Simulation summary

DFT-LDA run on Sm2Mn3Sb4S12 [C2/m] (remark: in its own antiferromagnetic order; 4f moments left out) finished: magnetic moment per atom = 0.00 μ_B/atom
MS2 run on FeSiO3 [Pbca] finished: volume = 11.0 Å3/atom; vs experiment: volume = 10.94 Å³/atom (297 K, diffraction)